DFT results

DFT-PBEsol predicts that ordered Al0.75Ga0.25Sb (P-43m) (biaxial ε_∥ = -2%, (001) plane) has a density of 4.653 g/cm³, a mean distance to the nearest neighbour of 2.641 Å, a shortest distance from Ga to its first shell of neighbours of 2.637 Å, a longest distance from Ga to its first shell of neighbours of 2.637 Å and a strain normal to the (001) plane of 1.922 %.
rev-vdW-DF2 gives tin rhenium selenide (SnReSe4) (P-6m2) a lattice constant a of 3.585 Å, a lattice constant c of 12.38 Å, a density of 7.481 g/cm³, a mean distance to the nearest neighbour of 2.649 Å, a shortest distance from Re to its first shell of neighbours of 2.566 Å and a longest distance from Re to its first shell of neighbours of 2.566 Å.
r2SCAN+rVV10 predicts that monoclinic zirconia has a volume of 11.7 Å³ per atom. Experiment gives it a volume of 11.74 Å³/atom (diffraction).
DFT-PBEsol gives indium gallium nitride (InGa2N3) (P3m1) (uniaxially strained by +1.2% along [1-100]) a mean transverse strain of -0.318 %.
PW91 predicts that GeWO5 (I4mm) has a formation energy of -1.66 eV per atom.
DFT-r2SCAN predicts that cesium lanthanum vanadium oxide (Cs3LaV2O8) (P21/m) has a magnetic moment of 0.00 μB per atom.
PW91 gives titanium vanadium ruthenium oxide (TiV2RuO6) (R3) a magnetic moment of 0.40 μB per atom.
TPSS gives BiSbS3 (C2/m) (remark: doubtful: it includes the strain energy of another functional's geometry) a formation energy of -0.28 eV per atom.
DFT-PBE predicts that silver cobalt oxide (AgCo7O8) (R-3m) (uniaxially strained by -1.5% along [0001]) has a largest spin moment on one atom of 2.444 μB, an energy relative to the unstrained cell of 0.605 meV/atom and a uniaxial stress, positive in tension of -1.221 GPa.
GFN1-xTB (tight binding) predicts that Ti4VCN4 (Immm) (biaxial ε_∥ = +0.8%, (001) plane) has a volume of 8.8 Å³ per atom.
DFT-PBEsol predicts that Li4TiCO6 (C2) (biaxial ε_∥ = -3%, (001) plane) has a volume of 9.7 Å³ per atom.
HSE06@PBE gives lithium carbide (LiC) (Immm) (biaxial ε_∥ = -1%, (001) plane) a computed smallest direct gap of 4.566 eV.
revPBE gives barium tin titanium oxide (Ba2SnTiO6) (Pmm2) a volume of 14.5 Å³ per atom.
LAK gives intermetallic YGa3 (Pm-3m) a volume of 20.2 Å³ per atom.
PBE+U gives Tl2MnI6O18 (R-3) a volume of 16.8 Å³ per atom.
Tersoff (force field) gives ordered Si0.5Ge0.5 (P3m1) (biaxial ε_∥ = +1.6%, (0001) plane) a volume of 21.8 Å³ per atom.
SevenNet-0 (machine-learned potential) gives intermetallic WRh (P-6m2) an elastic constant C44 of 51.39 GPa, a Poisson's ratio (Hill average) of 0.421, a longitudinal speed of sound in a polycrystal of 4.860 km/s, a transverse speed of sound in a polycrystal of 1.797 km/s and an elastic Debye temperature of 244.7 K.
DFT-r2SCAN predicts that a 2D sheet of tin monoxide (+3% uniaxial strain along the shortest lattice vector) (remark: doubtful) has an electron effective mass of 1.02 electron masses.
DFT-PBE gives lithium niobium sulfide (LiNbS3) (R3c) a formation energy of -0.94 eV per atom.
DFT-PBE predicts that intermetallic MnFe2CoNi8 (Pmm2) (uniaxially strained by +1.2% along [010]) has a longest distance from Co to its first shell of neighbours of 2.564 Å and a mean transverse strain of -0.402 %.
DFT (LDA) predicts that a 2D sheet of nickel phosphorus trisulfide (both in-plane lattice constants changed by +1.5%) (remark: doubtful) has a density of states within about 0.2 eV of the Fermi level of 0.605 states/eV per atom, an energy relative to the unstrained cell of 5.028 meV/atom and a mean in-plane stress, positive in tension of 1.873 N/m.
DFT-PBE predicts that intermetallic SrZrPt4 (F-43m) (remark: doubtful: it includes the strain energy of another functional's geometry) has a formation energy of -0.69 eV per atom.
DFT-r2SCAN predicts that ordered Zr0.25Ti0.75N (Pm-3m) (uniaxially strained by +1% along [001]) has a computed band gap of 0.00 eV.
rVV10 predicts that a 2D sheet of PbGeSe2Te (lattice parameters set to PbSnSe2Te values) has a computed band gap of 0.00 eV.